Computed values

1. 3R-calcium disilicide, -1.2% strain applied along the [1-100] axis: DFT (PBEsol) λe-ph 0.154, electronic MFP λe (T = 300 K) 13.66 nm
2. bcc columbium: DFT (PBEsol) λe-ph 1.387, electronic MFP λe (T = 300 K) 2.748 nm [measured: electron–phonon coupling constant = 0.97 (by McMillan's formula, from Tc with mu* = 0.13)]
3. B2 MgY (space group Pm-3m): DFT (r2SCAN) λe-ph 0.387, electronic MFP λe (T = 300 K) 4.063 nm
4. copper dialuminide (space group Fm-3m), constrained to the AuAl2 lattice: DFT (r2SCAN) λe-ph 0.378, electronic MFP λe (T = 300 K) 16.80 nm
5. beryllium (space group P6_3/mmc), (10-10) plane strained biaxially by +0.75%: DFT (PBEsol) λe-ph 0.170, electronic MFP λe (T = 300 K) 59.66 nm [measured: unstrained Be (P63/mmc): electron–phonon coupling constant = 0.24 (crystalline state)]
6. rocksalt hafnium(IV) carbide (space group Fm-3m), at 8 gigapascals: DFT (PBEsol) λe-ph 0.168, electronic MFP λe (T = 300 K) 26.98 nm
7. fluorite-type AuGa2: DFT (r2SCAN) λe-ph 0.569, electronic MFP λe (T = 300 K) 11.04 nm [measured: electron–phonon coupling constant = 0.442 (fluorite, single crystal, by McMillan's formula, from measured Tc, assuming mu* = 0.1)]
8. B2 RuAl (space group Pm-3m): DFT (r2SCAN) λe-ph 0.372, electronic MFP λe (T = 300 K) 8.967 nm
9. LiPt7 (space group Fm-3m): DFT (PBEsol) λe-ph 0.416, electronic MFP λe (T = 300 K) 6.693 nm
10. bcc elemental tantalum: DFT (PBEsol) (remark: doubtful) λe-ph 0.946 [measured: electron–phonon coupling constant = 0.69 (empirical, from tunnelling, Tc and specific heat)]
11. Pt (space group Fm-3m), +1.2% shear strain between [110] and [001]: DFT (r2SCAN) λe-ph 0.692, electronic MFP λe (T = 300 K) 5.083 nm [measured: unstrained Pt (Fm-3m): electron–phonon coupling constant = 0.6 (empirical, from tunnelling, Tc and specific heat)]
12. A15 Nb3Os (space group Pm-3n): DFT (r2SCAN) λe-ph 0.522, electronic MFP λe (T = 300 K) 4.852 nm
13. Al (space group Fm-3m), at 15 GPa: DFT (r2SCAN) λe-ph 0.236, electronic MFP λe (T = 300 K) 49.42 nm [measured: Al (Fm-3m) at ambient pressure: electron–phonon coupling constant = 0.38 (by McMillan's formula, inverted McMillan formula from Tc and the Debye temperature)]
14. AlCu3 (space group P-6m2): DFT (PBEsol) (remark: doubtful) λe-ph 0.166
15. fcc elemental potassium: DFT (PBEsol) λe-ph 0.112, electronic MFP λe (T = 300 K) 42.66 nm [measured: K (Im-3m): electron–phonon coupling constant = 0.11 (point-contact (transport-like) lambda, free-electron model, point-contact spectroscopy)]
16. D022 niobium trialuminide, -2% strain applied along the [110] axis: DFT (PBEsol) (remark: doubtful) λe-ph 0.066, electronic MFP λe (T = 300 K) 44.61 nm